Calculated properties

According to MACE-MPA-0 (machine-learned potential), NiCoMo (space group I4mm, #107) has a mean atomic volume of 12.5 A^3/atom. According to PET-OMAD-S (machine-learned potential), TiO2 (space group Pnma) (-1% biaxial strain in the (010) plane) has a mean atomic volume of 16.3 A^3/atom. As measured, unstrained TiO2 (P42/mnm) has a volume of 10.40 Å³/atom (diffraction). At the PET-MAD-S 1.6 (machine-learned potential) level, ordered Zn$_{0.5}$Hg$_{0.5}$Te (space group P$\bar{4}$m2, #115) ((001)-plane biaxial strain: +1.5%) shows a mean atomic volume of 32.2 A^3/atom. At the LAK level, W$_{2}$TaTi (space group P$\bar{3}$m1, #164) (+2% axial strain in the [11$\bar{2}$0] direction) shows a mean atomic volume of 17.1 A^3/atom.